Calculated properties

We ran PET-OMAD-S (machine-learned potential) on ordered GaP0.875Sb0.125 in I-42m (under biaxial strain of -1.6% in the (001) plane) and found that its average volume per atom is 20.6 A^3/atom.

We ran r2SCAN on Pt3Ag5 in Cmmm and found that its average volume per atom is 16.4 A^3/atom.

When Ni3ZnO7 in R-3 is calculated with HSE06, the average volume per atom is 10.1 A^3/atom.

We ran PET-OMat-S (machine-learned potential) on Sc2In2GaN5 in R-3m and found that its average volume per atom is 11.8 A^3/atom.

We ran PET-OMat-S (machine-learned potential) on Fe2WCSn in P4/mmm (under biaxial strain of +1% in the (001) plane) and found that its average volume per atom is 13.3 A^3/atom.

When TaAl6 in C2/m is calculated with BEEF-vdW, the average volume per atom is 16.6 A^3/atom.

When Ga5NPAs3 in P1 (P1-ordered, unlike-pair fraction 40%) is calculated with PBEsol (remark: doubtful: it relaxed to a cell whose proportions differ from the given one's by over 8%), the average volume per atom is 19.5 A^3/atom.

When Ta5B6 in Cmmm is calculated with PBEsol, the average volume per atom is 10.5 A^3/atom. Experimentally, Ta5B6 (Cmmm) has a volume of 10.61 Å³/atom (diffraction).

We ran MS-B86bl on GeBi2Se2Te2 in R-3m (at p = 6 GPa) and found that its average volume per atom is 25.2 A^3/atom.

We ran mBEEF on foordite (SnNb2O6) and found that its average volume per atom is 13.2 A^3/atom. Experimentally, it has a volume of 12.87 Å³/atom (diffraction).

When BaSr2Ti3O9 in P-3m1 (+1.6% uniaxial strain parallel to [11-20]) is calculated with r2SCAN, the average volume per atom is 12.4 A^3/atom.

When ZrPo in P63/mmc is calculated with r2SCAN+SOC, the average volume per atom is 26.1 A^3/atom. Measurements on ZrPo (P63/mmc) find a volume of 24.30 Å³/atom (diffraction).